formula, space group, case, expt., functional, remark, result
InS, R-3m, -2% biaxial strain in the (0001) plane, unstrained InS (Pnnm): volume = 23.29 Å³/atom (diffraction), DFT (LDA), -, average volume per atom 24.6 A^3/atom
MnRh2Al3, P4/mmm, "+3% biaxial strain in the (110) plane, other dimensions held", -, DFT (r2SCAN), -, calculated E_gap 0.00 eV
tetragonal Zr3AgZn2 intermetallic, P4/mmm, +0.8% (001) biaxial strain, -, DFT (PBEsol), without LO-TO splitting, highest-frequency Γ mode without LO–TO splitting 183 1/cm
trigonal CsGeIO6, P312, -, -, PBEsol+D3(BJ), -, ΔEf -1.27 eV/atom
rhombohedral AsAuGe, R3m, -, -, DFT (r2SCAN), -, static k value 12.6
tetragonal lead cadmium selenide (Pb4CdSe5), I4/m, -, -, BLYP, -, calculated E_gap 0.79 eV
L12 Ir3Zr, -, -, -, r2SCAN+rVV10, -, ΔEf -0.82 eV/atom
molybdenum(VI) oxide-II, P21/m, +0.75% axial strain in the [001] direction, unstrained MoO3 (Pnma): refractive index = 2.3, HSE06+BSE, -, binding energy Eb of the lowest-energy direct exciton 1.167 eV; E_opt (first bright exciton) 2.993 eV; refractive index at 589 nm including excitonic effects 2.446
monoclinic copper(III) fluoride, C2/m, -0.8% (001) biaxial strain, -, LDA+U, -, net spin moment 0.50 μ_B/atom
trigonal Ca2IP, P-3m1, -, -, hybrid DFT (HSE06), -, calculated E_gap 2.11 eV
orthorhombic Cu2MgSe2SiTe2, Fmm2, -, -, PBEsol+U, -, calculated minimum vertical band gap 0.845 eV
monoclinic Hg4Na4Se3Te, Cm, -, -, DFT (PBEsol), doubtful, mean high-frequency relative permittivity 7.814; orientationally averaged refractive index in the long-wavelength limit 2.795
AgInSe2O8, C2/m, -, -, MACE-MPA-0 (machine-learned potential), -, GH 15.60 GPa; Hill-averaged Young's modulus 40.82 GPa; Hill-averaged Poisson ratio 0.309; polycrystalline longitudinal elastic wave velocity vl 3.605 km s⁻¹; isotropic aggregate VS 1.896 km s⁻¹; Debye temperature from elastic constants 249.3 K
tetragonal IO2SbSn, I4mm, -, -, DFT (PBEsol), doubtful, electron band mass 0.27 m_0
Zn2SSe, I-42d, -0.5% biaxial strain in the (110) plane, -, hybrid DFT (HSE06), -, average volume per atom 21.4 A^3/atom
rhombohedral scandium indium aluminum nitride (ScInAl2N4), R-3m, 10 GPa, -, DD-RSH-CAM, -, calculated E_gap 3.09 eV
orthorhombic gallium aluminum phosphide (GaAl2P3), Imm2, -, -, PET-MAD-S 1.6 (machine-learned potential), -, average volume per atom 20.4 A^3/atom
tetragonal lead mercury sulfide (PbHg3S4), I-42m, -, -, DFT (PBEsol), -, average volume per atom 27.4 A^3/atom
cubic tungsten silicide (WSi), P213, at the lattice parameters of CrSi, -, HSE12s, -, calculated E_gap 0.00 eV
rhombohedral BaCuZnIn intermetallic, R3m, -, -, DFT (PBEsol), -, ΔEf -0.18 eV/atom
tetragonal Ga2Se2Te, I41md, -, -, DFT (r2SCAN), -, calculated E_gap 2.12 eV
rhombohedral hafnium zirconium tin sulfide (HfZrSnS6), R3, -, -, rVV10, -, calculated E_gap 0.29 eV
rhombohedral IGZO, R3m, -1% (0001) biaxial strain, -, vdW-DF3-opt2, -, average volume per atom 11.7 A^3/atom
orthorhombic cobalt monosilicide, Pnma, -, -, DFT (LDA), -, average volume per atom 11.0 A^3/atom
Ni3Zn, Pm-3m, on the lattice of Ni3Al, -, DFT (r2SCAN), -, wavenumber of the lowest-lying optical phonon at the Brillouin zone centre (negative if imaginary) 188.7 1/cm
trigonal AlFK2O2, P-3m1, -, -, DFT (PBEsol), -, ΔEf -2.41 eV/atom
orthorhombic Ag3Cs2NaRb2S4, Fmm2, -, -, DFT (r2SCAN), -, average volume per atom 27.4 A^3/atom
monoclinic indium monoselenide, C2/m, -0.75% (100) biaxial strain, -, r2SCAN+D3(BJ), doubtful: it relaxed to a cell whose proportions differ from the given one's by over 8%, average volume per atom 26.5 A^3/atom
tetragonal yttrium cobalt silicide (YCo2Si2), I4/mmm, at the lattice parameters of YAu2Si2, -, DFT (r2SCAN), -, "bulk resistivity × MFP, directional mean 12.86 10⁻¹⁶ Ω m²; (ρλ)_ab 12.40 10⁻¹⁶ Ω m²; ρλ product along [001] 13.89 10⁻¹⁶ Ω m²"
tetragonal lithium sodium tantalum sulfide (Li2NaTaS4), P-42m, +1.5% (001) biaxial strain, -, DFT (r2SCAN), -, wavenumber of the lowest-lying optical phonon at the Brillouin zone centre (negative if imaginary) 64.94 1/cm; mean high-frequency relative permittivity 2.582; orientationally averaged refractive index in the long-wavelength limit 1.607; double refraction (ne − no) -0.082
orthorhombic RuAl2 intermetallic, Fddd, -, -, DFT (r2SCAN), without LO-TO splitting, highest-frequency Γ mode without LO–TO splitting 476 1/cm
tetragonal zinc tin sulfide (Zn2SnS4), I-42m, -, -, GW (G0W0@HSE06), -, calculated E_gap 3.47 eV